First-principles data

evGW0 gives cubic CsSnCl3 (Pm-3m) (on the r2SCAN+rVV10 structure) a theoretical E_g of 1.99 eV. When it is measured, the band gap is 2.83 eV (cubic perovskite, powder, 300 K, UV-visible diffuse reflectance).
HSEsol predicts that B1 LuN has a theoretical E_g of 0.72 eV. As measured, LuN (Fm-3m) has a band gap of 1.6 eV (rock-salt).